Computed values

Crystal  Space group  experiment  Functional  Average volume per atom [Å³/atom]
CrCaBa$_{2}$O$_{6}$  Fm$\bar{3}$m, No. 225  -  r2SCAN meta-GGA  14
cubic mercury difluoride  -  volume = 14.17 Å³/atom (diffraction)  r2SCAN meta-GGA  14
D022 TaAl3  I4/mmm  volume = 15.75 Å³/atom (293 K, diffraction)  r²SCAN+rVV10  16
PtNaKH$_{6}$  F$\bar{4}$3m, No. 216  -  r2SCAN meta-GGA  13